First-principles data

Formula & Space group & System & Theory & Remark & Result & measured \\
\hline
Sn3Te4 & Pm-3m & - & r2SCAN meta-GGA & - & calculated band gap 0.00 eV & - \\
K2SnTe5 & I4/mcm & - & r²SCAN+rVV10 & - & largest eigenvalue of κ_lat (r2SCAN, phonon BTE, T = 300 K) 1.17 W/m-K & - \\
MgHgTe2 & R3m & - & a fit to the RPA's screening (on r²SCAN's bands) & - & inverse screening length 1.09 Å⁻¹ & - \\
GdVO4 & I41/a & - & Boltzmann equation in r²SCAN & without scattering by spins & κ_ph anisotropy ratio (max/min, 300 K, r2SCAN-BTE) 1.19; κ_lat along the lowest-conductivity axis (T = 300 K, BTE, r²SCAN) 5.66 W/m-K; average lattice thermal conductivity at 300 K from the Boltzmann transport equation with r2SCAN 6.37 W/m-K & GdVO4 (zircon, I41/amd): thermal conductivity = 12.3 W/(m K) (single crystal, along c, 300 K, undoped) \\
SrAl3Si & I4mm & - & phonons alone in r²SCAN, at 300 K & - & conduction-electron mean free path at 300 K calculated with r2SCAN plus any correction for spin-orbit interaction 8.0 nm; electron-phonon resistivity ρ_e-ph at T = 300 K 20.87 μΩ-cm & - \\
NaO3 & Imm2 & (001) surface & r2SCAN meta-GGA & may be polar & γ_surf 0.43 J/m^2 & - \\
Fe5Ni4 & I4/mmm & - & r2SCAN meta-GGA & - & atomic volume 11.3 Å3/atom & - \\
hafnium tetrafluoride & P42/m & - & r²SCAN0 & - & calculated band gap 9.57 eV & - \\
NiPd6Ga2 & Fmmm & - & r2SCAN meta-GGA & - & site magnetic moment (max.) 0.89 μ_B; spontaneous magnetization 0.00 T; absolute value of the spin polarization at E_F 0.00 %; energy change from FM to the most stable non-FM ordering -23 meV per magnetic atom & - \\
Nd3CuSi3 & Imm2 & - & DFT (PBEsol) & 4f moments left out & net spin moment 0.00 Bohr magnetons per atom & - \\
BaTe3O7 & P21/c & - & r2SCAN meta-GGA & - & bulk elastic modulus 38 GPa & - \\
germanium diselenide & Fd-3m & - & Boltzmann equation in r²SCAN & without scattering by electrons & κ_ph anisotropy ratio (max/min, 300 K, r2SCAN-BTE) 1.00; κ_lat along the lowest-conductivity axis (T = 300 K, BTE, r²SCAN) 2.26 W/m-K; average lattice thermal conductivity at 300 K from the Boltzmann transport equation with r2SCAN 2.26 W/m-K & - \\
Ni2Mn3O8 & Pmn21 & - & r²SCAN+U & - & atomic volume 10.0 Å3/atom & - \\
SrAg2In3 & C2/m & (11-3) surface & r2SCAN meta-GGA & - & work function φ 3.81 eV & - \\
Ba2O(SeO4) & C2/m & - & r²SCAN0 & - & static dielectric constant ε_0 11.3 & - \\
cubic perovskite strontium ferrate(IV) & Pm-3m & (110) surface plane & r2SCAN meta-GGA & - & γ_surf 1.01 J/m^2 & - \\
Mg4TeSe2S & P-4m2 & - & HSE06 hybrid DFT & - & calculated E_g^dir 3.01 eV & - \\
In3VO6 & R-3 & - & r²SCAN+U with independent particles and r²SCAN+U's gap & - & spread of the absorption onset energy E_onset between polarisations 0.31 eV; independent-particle electronic dielectric constant 4.65; α at λ = 589 nm 0.54 per μm; maximum theoretical power conversion efficiency (PCE) of a solar absorber layer 50 nm thick 0.6 % & - \\
Bi3Cu2Sb3O14 & R-3m & (21-31) surface plane & r²SCAN+rVV10 & - & γ_surf 1.13 J/m^2 & - \\
PbTaSe2 & P-6m2 & - & r²SCAN+rVV10 & - & atomic volume 22.9 Å3/atom & volume = 23.96 Å³/atom (diffraction) \\
Ag2BeSnSe4 & I-4 & temperature: 300, grain: 20 & r²SCAN+rVV10 & - & largest eigenvalue of κ_lat (r2SCAN, phonon BTE, T = 300 K) 0.72 W/m-K; mean κ_lat at 300 K with no phonon–isotope scattering (r2SCAN phonon BTE) 0.68 W/m-K; relative weight of four-phonon processes in the scattering of heat-conducting phonons at 300 K (r2SCAN Boltzmann transport) 39.0 %; phonon MFP at 50% of cumulative κ_L at 300 K from the Boltzmann transport equation with r2SCAN 6.1 nm; lattice thermal conductivity κ_a at 300 K from r2SCAN BTE calculations 0.72 W/m-K; κ_lat,b (300 K, BTE, r2SCAN) 0.72 W/m-K & - \\
ZrTiIr & Imma & - & r2SCAN meta-GGA & - & atomic volume 17.5 Å3/atom & - \\
CsI2F & P4/mmm & (112) surface & r²SCAN+rVV10 & - & γ_surf 0.20 J/m^2 & - \\
AgHg2AlS4 & I-4 & - & r²SCAN's bands fitted to HSE06's (with spin-orbit coupling) & - & HSE06+SOC band gap of the bands used 1.50 eV & - \\
Zr3Al3N & Fd-3m & - & Boltzmann equation in the hybrid HSE06 & - & off-diagonal share of the lattice thermal conductivity at 300 K in an HSE06 BTE calculation 3.31 %; mean relative phonon linewidth at 300 K (BTE, HSE06) 0.50 % & - \\
Ca2B2O5 & P21/c & - & r2SCAN meta-GGA & - & lattice thermal conductivity κ_a at 300 K from r2SCAN BTE calculations 4.52 W/m-K; κ_lat,b (300 K, BTE, r2SCAN) 3.21 W/m-K; lattice thermal conductivity κ_L in the c direction at 300 K from the phonon BTE with the r2SCAN functional 3.49 W/m-K; phonon MFP at 50% of cumulative κ_L at 300 K from the Boltzmann transport equation with r2SCAN 19.3 nm; mean κ_lat at 300 K with no phonon–isotope scattering (r2SCAN phonon BTE) 3.80 W/m-K; relative weight of four-phonon processes in the scattering of heat-conducting phonons at 300 K (r2SCAN Boltzmann transport) 15.3 % & - \\
Gd3YO6 & R-3 & (12-32) surface plane & r2SCAN meta-GGA & - & γ_surf 1.34 J/m^2 & - \\
In2Te2S & R3m & - & r²SCAN+rVV10 & - & atomic volume 31.1 Å3/atom & - \\
SrWN3 & P21/c & temperature: 300, grain: 20 & r²SCAN+rVV10 & - & lattice thermal conductivity κ_L in the c direction at 300 K from the phonon BTE with the r2SCAN functional 2.85 W/m-K & - \\
γ-molybdenum monocarbide & - & - & r²SCAN, harmonic & - & phonon cutoff frequency from r2SCAN 721 cm^-1; lowest phonon frequency at cell-doubling wave vectors from r2SCAN (negative values denote imaginary modes) 218 cm^-1; ω_upper/ω_lower of the lowest phonon gap (r2SCAN, 1 if none) 1.31; C_V per unit volume at 298 K (r²SCAN, harmonic) 2.768 MJ/(m³·K) & - \\
Nd4InTe3 & I4/mmm & - & r2SCAN meta-GGA & - & ratio of the two largest principal plasma energies (smaller/larger) 1; solar absorptance α_s (flat surface) 56 %; daylight transmittance at a film thickness of 10 nm 44 %; Q_LSP (−ε′/ε″) at 633 nm 0.00; spectral reflectance at 633 nm 39 %; reflectance difference between polarizations at 633 nm 8 points & - \\
In2GeSe & I-42d & - & r2SCAN meta-GGA & - & net spin moment 0.00 Bohr magnetons per atom & - \\